At the PET-MAD-S 1.6 (machine-learned potential) level, CdTe₂Zn in R3m shows an atomic volume of 31.8 Å3/atom.

At the PBEsol level, V2S5 in I4/mmm shows an atomic volume of 28.3 Å3/atom.

According to LDA (VWN), FePt in Pm-3m (remark: not the ground state) has a near-Fermi-level density of states (DOS, window half-width ≈ 0.2 eV) of 1.507 states/eV per atom, an average Fermi velocity of 2.974 10⁵ m/s, a spin polarization near EF of -82.27 % and a largest single-site spin moment (m_max) of 2.961 Bohr magnetons. In experiments on FePt (CuAuI type, P4/mmm), the ordered moment is 2.8 μB (for Fe, 300 K, atomically ordered).

According to vdW-DF-C09, L21 Ag₂InLa (ε_biax = +3% in the (110) plane) has a near-Fermi-level density of states (DOS, window half-width ≈ 0.2 eV) of 0.414 states/eV per atom, an average Fermi velocity of 5.681 10⁵ m/s, a strain-induced change in total energy of 14.32 meV/atom and an average in-plane normal stress (+ tensile, − compressive) of 3.029 GPa.

According to PBE+D3, Al2PSb in P-4m2 has an atomic volume of 24.8 Å3/atom.

According to GFN1-xTB (tight binding), W3MoSe7Te in Cm (+3.38% shear strain between [001] and [010]) (remark: doubtful) has an average electron effective mass of 0.68 m₀.

At the r2SCAN level, baddeleyite-type TiO2 in P21/c (+1.5% shear strain between [001] and [010]) shows an average nearest-neighbor distance of 1.917 Å, a shortest Ti–X distance (X in the first shell) of 1.876 Å and a distance from titanium to the furthest atom in its first coordination sphere of 2.223 Å.

At the PBE+D3(BJ) level, BiCl₂LiS in Cmcm shows an average electron effective mass of 0.41 m₀.

According to PBE+D3(BJ), Te-I ([1-100] axis strained uniaxially by +3%) has a mean transverse normal strain of -0.776 %.

At the rev-vdW-DF2 level, hcp Os shows an atomic volume of 14.0 Å3/atom. Experiment gives it a volume of 13.98 Å³/atom (diffraction).

According to PBEsol, CoMo₇ in Cmmm has a net magnetization of 0.21 μB per atom.

At the r²SCANh level, La₂LuO₆Y in Pm shows a computed energy band gap of 5.25 eV.

At the HSE06 level, Ba₂O₆SnTi in Fm-3m shows a computed energy band gap of 4.82 eV.

According to HSE06@PBE, CuPt-ordered GaInP₂ (P = 4.5 GPa) has a computed minimum direct energy gap of 1.777 eV. Experiment gives Ga0.5In0.5P (CuPt-ordered, R3m) at ambient pressure a band gap of 1.85 eV (298 K, ordered alloy, smallest gap observed).

According to EAM (force field), AgCo in P-6m2 (remark: without LO-TO splitting) has a maximum zone-center phonon frequency (no LO-TO splitting) of 237 cm⁻¹.

According to PET-OMat-S (machine-learned potential), H₆Mg₂Os in Fm-3m (ε_biax = -1.5% in the (111) plane) has an atomic volume of 8.1 Å3/atom.

At the MACE-MPA-0 (machine-learned potential) level, AlAs₃In₂ in Pm ([100] axis strained uniaxially by -1.2%) shows an atomic volume of 27.3 Å3/atom.

According to PBEsol, Hf2TiC3 in I4/mmm has an atomic volume of 11.6 Å3/atom.

According to GW (G0W0 from PBE), GeSiO4 in Cmmm (+1.6% uniaxial strain along [100], other dimensions held) has a computed minimum direct energy gap of 5.334 eV.

At the r2SCAN level, NbRe₃S₄Se₄ in P3m1 (remark: doubtful: it includes the strain energy of another functional's geometry) shows a ΔEf of -0.46 eV per atom.

At the MACE-MPA-0 (machine-learned potential) level, CO₂Ti₂ in I-4m2 (P = 2 GPa) (remark: without LO-TO splitting) shows a maximum zone-center phonon frequency (no LO-TO splitting) of 643 cm⁻¹.

According to MACE-MPA-0 (machine-learned potential), ScTaO4 in I41/a (remark: without LO-TO splitting) has a maximum zone-center phonon frequency (no LO-TO splitting) of 780 cm⁻¹.

At the rVV10 level, AlGaIn₂O₆ in P-6m2 shows an atomic volume of 11.8 Å3/atom.

According to rSCAN, BiAs in R3m (on the lattice of BiSb) (remark: doubtful: the gap is so narrow that the bands may be crossed or inverted) has a computed minimum direct energy gap of 0.396 eV.

At the rVV10 level, Pb2ZnF6 in I4/mmm (at 7.5 GPa) shows an atomic volume of 13.1 Å3/atom.

According to SevenNet-0 (machine-learned potential), B₄FeMnMo₄ in P4/m has an arithmetic mean of the Voigt and Reuss shear moduli of 82.90 GPa, an aggregate Young's modulus Y (VRH) of 227.5 GPa, a c11 of 390.9 GPa, a c12 of 249.8 GPa, a c13 of 255.7 GPa and a c33 of 361.4 GPa.

According to PBE, In3GaAs2P2 in P-4m2 (remark: doubtful) has a c44 of 36.18 GPa, a Hill-averaged Poisson ratio of 0.283, an empirical Vickers hardness estimate of 3.984 GPa, a polycrystalline P-wave velocity of 4.219 km/s, a S-wave velocity of the polycrystalline material of 2.320 km/s and a Debye temperature (elastic) of 258.2 K.

According to PBE, FeHI in P6₃/mmc (remark: not the ground state; doubtful) has a net magnetization of 1.02 μB per atom.

According to rigid-ion Morse (force field), GeO₈SiZn₄ in I-4 ([001] axis strained uniaxially by +0.75%) has an atomic volume of 11.7 Å3/atom.

According to PBEsol, GdIn in Pm-3m (cell parameters taken from CaIn) has an average nearest-neighbor distance of 3.288 Å and an average distance from the Gd site to its 8 nearest neighbors of 3.288 Å.

At the PBEsol level, CoCu₃ in Pmm2 shows an atomic volume of 11.1 Å3/atom.

According to r2SCAN, MoTa in R-3m (ε_biax = +1.5% in the (0001) plane) has an atomic volume of 17.0 Å3/atom.